Calculated properties

Compound, Space group, Case, Functional, Result, experiment
orthorhombic C1 Cd1 Hf1 Zr1, Amm2, -, v2-sregTM, density of states within about 0.2 eV of the Fermi level 0.376 states/eV per atom, -
rhombohedral Mo15 Se19 Sn2, R-3c, -2% biaxial strain in the (0001) plane, PET-MAD-S 1.6 (machine-learned potential), lowest optical phonon at the zone centre (negative if imaginary) -38.10 cm⁻¹, -
trigonal F2 O6 P2 Si1, P-3, -, HSE06+D3(BJ), calculated band gap 8.63 eV, -
orthorhombic As1 Ca1 Mg1 P1 Sr1, Cmc21, "+3.6% biaxial strain in the (100) plane, other dimensions held", DFT-PBEsol, "hole mass (harmonic mean over directions) 0.422 m_e; energy relative to the unstrained cell 18.97 meV/atom; mean in-plane stress, positive in tension 3.182 GPa", -
orthorhombic Bi1 Ga2 Mn1 O8, Cmmm, on the lattice of MnGa2SbO8, DFT-r2SCAN, mean distance to the nearest neighbour 1.892 Å; mean distance from the Bi site to its 6 nearest neighbours 2.064 Å, -
orthorhombic Al5 Co1 Cu2 Ni1 Ru1, Amm2, -2.4% uniaxial strain along [001], DFT-PBEsol, volume 12.2 Å³ per atom, -
R-Nb2O5, C2/m, +2% biaxial strain in the (010) plane, DFT-PBEsol, "hole mass (harmonic mean over directions) 1.995 m_e; energy relative to the unstrained cell 8.433 meV/atom; mean in-plane stress, positive in tension 4.884 GPa", -
orthorhombic Ca1 O3 Zr1, Cmcm, -, DFT-r2SCAN, volume 13.1 Å³ per atom, Ca1 O3 Zr1 (Pm-3m): volume 12.99 Å³/atom (diffraction)
orthorhombic Cu2 Ge1 Te4 Zn1, Aem2, -, DFT-r2SCAN, formation energy -0.19 eV per atom, -
hexagonal Hf2 N2 Se1, P63/mmc, -, DFT (LDA), volume 14.3 Å³ per atom, -
scheelite-type SrMoO4, -, at 8 GPa, vdW-DF2, electron effective mass 2.68 electron masses, -
V5Ru4Co, P4/mmm, -, BLYP, density of states within about 0.2 eV of the Fermi level 1.519 states/eV per atom; spin polarisation near the Fermi level 17.86 %; largest spin moment on one atom 1.252 μB, -
Cs4Pd2Te3Se, C2/m, Cm order with 0% unlike pairs, DFT-HSE06, energy relative to the Pm order 2.484 meV/atom, -
Fe3As2O8, P-1, +2% biaxial strain in the (001) plane, optB88-vdW+U, largest spin moment on one atom 3.748 μB, -
monoclinic Ag1 Al1 Mg1 Se3, Cm, -, GW (G0W0 from HSE06), calculated band gap 2.39 eV, -
Mo, -, "-2.25% biaxial strain in the (111) plane, other dimensions held", PET-MAD-S 1.6 (machine-learned potential), "energy relative to the unstrained cell 20.80 meV/atom; mean in-plane stress, positive in tension -9.536 GPa", -